| formula | symmetry | system | method | remark | result | measured |
|---|---|---|---|---|---|---|
| wurtzite AlAs | P6$_{3}$mc | $\mathrm{Te_{As}}$ defect, site fraction 1/24 | DFT (r2SCAN) | doubtful | substitutional energy 1.64 eV | - |
| 4H-SnS$_{2}$ | P6$_{3}$mc | nanosheet, 3-layer stack | PBE+D3(BJ) | - | cleavage energy 0.34 J m⁻² | - |
| α-Sn | Fd-3m | neutral Sn interstitial, 32-atom cell | DFT (r2SCAN) | - | density of states N(E) averaged over approximately E$_{F}$ ± 0.4 eV 0.102 states/eV per atom | - |
| Cd1 Mg2 O4 Zn1 | Amm2 | - | DFT (PBEsol) | - | incompressibility 112 GPa | - |
| Co1 Fe2 Mn1(11$\bar{2}$0) surface | P3m1 | 4.9 Å slab | DFT (PBEsol) | doubtful | mean nearest-neighbour distance 2.298 Å; geometric slab thickness excluding atomic radii 3.422 Å; minimum interatomic distance 2.285 Å | - |
| O8 Ti1 V1 W2 | Cm | - | DFT (PBEsol) | - | atomic volume 12.0 Å³ per atom | - |
| GeSe2 | P-3m1 | P substituting for Se, 5.56% P | rev-vdW-DF2 | - | density of states N(E) averaged over approximately E$_{F}$ ± 0.4 eV 0.408 states/eV per atom | - |
| SnGeSi | P-3m1 | B substituting for Si, 1 in 8 | DFT (PBEsol) | - | density of states N(E) averaged over approximately E$_{F}$ ± 0.4 eV 0.125 states/eV per atom | - |
| In1 N8 Sc4 Y3 | Pmmm | - | DFT (PBE) | doubtful | computed widest DOS gap near the Fermi level E$_{F}$ 0.218 eV | - |
| dhcp Al | - | - | CHGNet 0.3.0 (machine-learned potential) | - | atomic volume 16.6 Å³ per atom | Al (Fm-3m): volume = 16.41 Å³/atom (diffraction) |
| RuRhGa2 | Fm-3m | (110) surface, 6.3 Å film | DFT (PBE) | - | density of states N(E) averaged over approximately E$_{F}$ ± 0.2 eV 0.680 states/eV per atom | - |
| Al2 Mg1 Si2 | - | (11$\bar{2}$0)-oriented film, ≈8-Å-thick layer with the outermost Al substituted by Tl, indices in the ordered crystal's lattice basis | DFT (PBEsol) | - | mean nearest-neighbour distance 2.621 Å; thickness t measured between outermost atomic centres 7.784 Å; nearest-neighbor distance between a substituted site and the rest of the film 3.013 Å | - |
| Mg2 O10 Sn3 Ti1 | Cm | - | DFT (PBE) | doubtful: it includes the strain energy of another functional's geometry | ΔE$_{f}$ -2.02 eV/atom | - |
| Al2 As6 Ga1 In3 | Pm | - | PBE+D3 | doubtful: it includes the strain energy of another functional's geometry | ΔH$_{mix}$ relative to In$_{2}$AlAs$_{3}$ (Pm) and Ga$_{2}$AlAs$_{3}$ (Pm) 12.05 meV atom⁻¹ | - |
| MgCuAl2 | Cmcm | (010) surface, 9.2 Å film | PBE+D4 | doubtful: it includes the strain energy of another functional's geometry | E$_{surf}$ 1.25 J m⁻² | - |
| Zr$_{2}$CS MAX phase | - | - | DFT (LDA) | - | computed band gap 0.00 eV | band gap = 0 eV (211 MAX phase, hexagonal, metallic, no gap) |
| Hf1 O12 Sr4 Zr3 | P4/m | - | DFT (LDA) | doubtful: it includes the strain energy of another functional's geometry | ΔE$_{f}$ -3.69 eV/atom | - |
| Ge2 Nb1 | I4/mmm | - | DFT (PBE) | doubtful: it includes the strain energy of another functional's geometry | ΔE$_{f}$ -0.26 eV/atom | Ge2 Nb1 (hexagonal, P6222): formation enthalpy = -87.1 kJ/mol (298 K, derived from disproportionation temperature and thermodynamic data) |
| Bi1 Sb1 Se1 Te2 | R3m | nanosheet, 3-layer stack | DFT (LDA) | doubtful | conduction band minimum below the vacuum level 5.40 eV | - |
| Al1 As2 Bi2 Ga3 | P3m1 | - | DFT (LDA) | - | computed occupied-unoccupied gap 0.000 eV | - |
| Al2PAs | Pmn21 | neutral H interstitial, 32-atom cell | DFT (PBEsol) | - | largest atomic shift in the host crystal 0.699 Å | - |
| cubic BN | - | $\mathrm{O_{N}}$ defect, site fraction 1/27 | DFT (PBEsol) | - | cell parameter a 3.612 Å; average bond length at the dopant site (4 nearest neighbors) 1.653 Å; change in cell volume per atom 0.341 % | - |
| Zr4PtZn | C2/m | - | DFT (PBEsol) | - | minimum interatomic distance 2.856 Å | - |
| Al1 In1 N4 Sc1 Y1 | Pm | - | DFT (PBEsol) | - | mean bond length at the Sc site for 6-fold coordination 2.272 Å; mean bond length at the In site for 6-fold coordination 2.297 Å | - |